Calculated properties

* Sb4Te3 (11-20) surface (R-3m), 10.8 Å thick film: r2SCAN surface energy 0.44 J/m2
* YRu2Ga2C (P4/mmm), iron incorporated on the ruthenium sublattice, 1 of 8 replaced: PBEsol density of states within about 0.4 eV of the Fermi level 0.477 states/eV per atom
* BaAgBiS3 (100) surface (P2_1/m), 8.2 Å thick film: HLE17 ionization energy 6.18 eV
* HfAuAl (P-6m2): PBEsol lowest optical phonon at the zone centre (negative if imaginary) 80.28 cm⁻¹
* CdHg2Zn2S5 (R3m): r2SCAN lattice constant a 4.006 Å, lattice constant c 50.06 Å
* Hf3Cr2N5 (I4/mmm): r2SCAN formation energy -1.46 eV/atom
* potassium cyanide (001) surface (Pmmn), 21.1 Å thick film: PBEsol+D3(BJ) electron affinity 1.83 eV
* Ca3Ir2B (C2/c): r2SCAN+SOC density of states within about 0.4 eV of the Fermi level 0.442 states/eV per atom
* SrPdNiZn (R3m), neutral palladium antisite on the nickel site, 32 atoms per supercell, pure elements as reference: r2SCAN+rVV10 formation energy -0.92 eV
* BaMo3Te3, film with its surfaces parallel to the (0001) planes, thickness ≈ 11 Å, Sr substituted for the outermost Ba: HSE06 work function 3.36 eV
* RhAu4 (I4/m), (101) surface, 10.2 Å film: HSE06 (remark: doubtful: it includes the strain energy of another functional's geometry) surface energy 1.30 J/m2
* Nb2AsP (Pc): HISS (remark: doubtful: the k-points may have missed a band edge, or a crossing of bands) calculated widest gap near the Fermi level 0.448 eV, calculated gap between filled and empty levels 0.448 eV
* BaAu3Si (P2_1/m), arsenic incorporated on the silicon sublattice, 1 of 6 replaced: r2SCAN lattice constant a 4.649 Å, lattice constant b 9.217 Å, lattice constant c 5.330 Å, mean distance from the doped site to its 6 nearest neighbours 2.729 Å, change in volume per atom 0.426 %
* MnHgTe2 (R-3m): PBEsol+DMFT largest lasting moment of a d shell in the paramagnet 3.181 μB, largest instantaneous moment of a d shell 3.401 μB
* Rh2PdSi2 (P4/mbm), (100) surface, 13.8 Å film: r2SCAN surface energy 2.14 J/m2
* CaMg3Bi3 (R-3), neutral calcium antisite on the magnesium site, cell size N_atoms = 28: HSE06 density of states within about 0.4 eV of the Fermi level 0.446 states/eV per atom
* Ba2Sr3In5Sn (P-6m2): r2SCAN lattice constant a 6.196 Å, lattice constant c 11.29 Å
* Pd2GeO6 (C2/m), two-dimensional (2D) nanosheet, 2 ML: r2SCAN+D3(BJ)-ATM ionization energy 8.24 eV
* AgAu3Sb (C2/c): HSE06 density of states within about 0.4 eV of the Fermi level 0.279 states/eV per atom
* Hf2PtSe4Te2, neutral Te-on-Se antisite (site 2 of 4) in a sheet, 27-atom cell: mTASK (remark: doubtful) electron affinity 4.19 eV
* Ta3GaC2 (P6_3/mmc), neutral carbon vacancy, cell size N_atoms = 48: PBEsol density of states within about 0.4 eV of the Fermi level 0.283 states/eV per atom
* wolframite-type gallium tantalate, zinc incorporated on the tantalum sublattice, 1 of 4 replaced: HSE06 calculated widest gap near the Fermi level 3.069 eV, calculated gap between filled and empty levels 0.500 eV, net spin moment of the cell 3 μB, largest spin moment on one atom 0.738 μB; vs observed: undoped GaTaO4 (P2/c): band gap 4.61 eV (powder, diffuse reflectance)
* ScAgP2Se6 (P-31c), sheet, 1 layer: rVV10 ionization energy 5.81 eV
* NbCrNi14 (P4/mmm): PBEsol density of states within about 0.4 eV of the Fermi level 1.487 states/eV per atom, spin polarisation near the Fermi level -13.30 %, largest spin moment on one atom 1.121 μB
* V8Al (110) surface (I4/mmm), 12.6 Å thick film: r2SCAN work function 4.78 eV
* Au4Cu2Zn3 (010) surface (C2/m), 7.6 Å thick film: HISS work function 4.51 eV
* Sc6In2N (Fm-3m): HSEsol density of states within about 0.4 eV of the Fermi level 0.716 states/eV per atom
* zinc telluride (R-3m), two-dimensional (2D) nanosheet, 3 ML: HSE06+D3 electron affinity 3.78 eV; vs observed: ZnTe (F-43m): electron affinity 3.5 eV (approximate value)
* MgLa6Sn (P4/mmm): OFR2 formation energy -0.28 eV/atom
* ZrRuSi (Cc), neutral Zr vacancy (9-fold site), 36-atom cell, from the pure elements: vdW-DF3-opt1 (remark: doubtful: it includes the strain energy of another functional's geometry) formation energy 3.97 eV
* L12-ordered Au3Cu, nickel incorporated on the gold sublattice, 1 of 24 replaced: HSE06 density of states within about 0.4 eV of the Fermi level 0.225 states/eV per atom
* Hf2Ti2VN5 (R-3m), neutral titanium vacancy, 40 atoms per supercell, pure elements as reference: r2SCAN (remark: doubtful) formation energy 2.68 eV